{"compound": "Hf₂ZrSiC₄", "space_group": "P3m1", "system": "(112̄0)-oriented surface, 7.0 Å film", "method": "HSE12s", "calculated minimum direct energy gap [eV]": 1.563}
{"compound": "YAl₃O₆", "system": "thin (100)-oriented layer, about 10 Å thick (on the ordered crystal's own axes), with Lu for the outermost Al", "method": "HISS", "EA [eV]": 0.96}
{"compound": "Si₃CSn₂", "space_group": "Cm", "system": "(010)-oriented surface, 7.7 Å film", "method": "MS1", "vacuum work function [eV]": 4.61}
{"compound": "Rb₂UO₄", "space_group": "I4/mmm", "system": "(100)-oriented surface, 4.3 Å film", "method": "HSE06 hybrid DFT", "surface energy γ [J/m2]": 0.48}
{"compound": "Ti2NSb", "space_group": "P63/mmc", "system": "(10-10) surface, 13.9 Å film", "method": "DFT (PBEsol)", "surface energy γ [J/m2]": 2.16}
{"compound": "PrFeSi", "space_group": "P4/nmm", "method": "PBEsol+DMFT", "largest long-lived d-shell local moment in the paramagnetic state [μB]": 0.285, "maximum short-time (τ = 0) d-shell moment [μB]": 1.719, "quasiparticle mass renormalisation": 1.267}
{"compound": "Ca3Al3Si2NbO14", "space_group": "P321", "system": "Co substituting for Al, 1 in 6", "method": "PBEsol+DMFT", "largest long-lived d-shell local moment in the paramagnetic state [μB]": 3.678, "maximum short-time (τ = 0) d-shell moment [μB]": 3.715}
{"compound": "BaPt2In", "space_group": "P63/mmc", "method": "MACE-MPA-0 (machine-learned potential)", "heat of formation [eV/atom]": -0.66}
{"compound": "NbMoB", "space_group": "P2₁/m", "method": "r2SCAN meta-GGA", "calculated bandgap [eV]": 0.00}
{"compound": "In₂PbF₄", "space_group": "I4/mmm", "system": "2D sheet, 2 layers", "method": "rVV10", "energy of cleavage [J/m2]": 0.46}
{"compound": "CuFeBr₃I", "space_group": "P1", "method": "r2SCAN meta-GGA", "length of lattice vector a [Å]": 5.849, "b-axis lattice constant [Å]": 5.959, "cell parameter along the c axis [Å]": 6.783}
{"compound": "W₂Co₃Ni₃", "space_group": "R32", "system": "(101̄0)-oriented surface, 5.8 Å film", "method": "r2SCAN meta-GGA", "electronic DOS in a window of about ±0.2 eV centered on the Fermi energy [states/eV per atom]": 0.782, "spin polarization P close to the Fermi level [%]": -21.55, "maximum atom-resolved spin moment [μB]": 1.987}
{"compound": "YRuAl₁₁", "space_group": "P1̄", "system": "neutral Y-on-Al antisite defect (next to 10 Al), 26-atom cell", "method": "r²SCAN+SOC", "electronic DOS in a window of about ±0.4 eV centered on the Fermi energy [states/eV per atom]": 0.401}
{"compound": "Rb2TeCl4I2", "space_group": "I4/m", "method": "r2SCAN meta-GGA", "direction-averaged hole mass mh (harmonic mean) [m_e]": 1.380, "arithmetic mean of the Voigt and Reuss shear moduli [GPa]": 4.68, "Young's modulus (Voigt–Reuss–Hill average) [GPa]": 12.06, "C11 [GPa]": 16.11, "C12 [GPa]": 3.77, "C13 [GPa]": 7.43}
{"compound": "Ti3InN", "space_group": "Pm-3m", "system": "Bi substituting for In, 1 in 8", "method": "optB86b-vdW", "remark": "doubtful: it includes the strain energy of another functional's geometry", "substitutional energy [eV]": 1.35}
{"compound": "La₂CrO₆", "space_group": "C2/c", "system": "S at the O position (site 3 of 3), 1 in 24", "method": "HSE06 hybrid DFT", "calculated largest Eg near the Fermi energy [eV]": 2.737, "calculated energy separation between the highest filled and lowest empty states [eV]": 2.737, "lab value": "undoped La2CrO6 (C2/c): band gap 2.39 eV (powder, diffuse reflectance absorption edge)"}